Computed values

When Ti2Fe4SnC (P4/mmm) (at 10 GPa) is calculated with DFT-PBEsol, the calculated E_g is 0.00 eV.

When Rh2O3(II)-type Ga₂O₃ is calculated with DFT (LDA), the calculated E_g is 2.46 eV. Experimentally, Ga2O3 (C2/m) has a band gap of 4.9 eV (direct).

When Y₂Al₅N₇ (R-3m) is calculated with DFT-PBEsol, the calculated E_g is 0.45 eV.

When 2H-PbI2 (P-3m1) is calculated with DFT (LDA), the calculated E_g is 1.89 eV. When PbI2 (P-3m1) is measured, the band gap is 2.3 eV.

When rocksalt BN is calculated with GW (G0W0 from PBE), the calculated E_g is 1.63 eV. In experiments on BN (phase not stated), the band gap is 5.9 eV (298 K).

When ZnAl₂SnO₆ (P-3m1) is calculated with DFT-PBE, the calculated E_g is 0.00 eV.

We ran PW91 on GeHfO₃ (Pm-3m) and found that its calculated E_g is 1.43 eV.

When GaAl₆P₇ (Cm) is calculated with DFT (LDA), the calculated E_g is 1.51 eV.

When LiRhO₂ (R-3m) is calculated with HSE06@PBE, the calculated E_g is 2.28 eV.

We ran DFT-HSE06 on MnIn2O4 (Fd-3m) and found that its calculated E_g is 2.21 eV.

We ran HSE06@PBE on ilmenite NaBiO₃ (R-3) (under an applied pressure of 3 GPa) and found that its calculated E_g is 2.53 eV. In experiments on NaBiO3 (R-3) at ambient pressure, the band gap is 2.6 eV.

We ran HSE06@PBE on a 2D sheet of MoSeTe and found that its calculated E_g is 1.73 eV.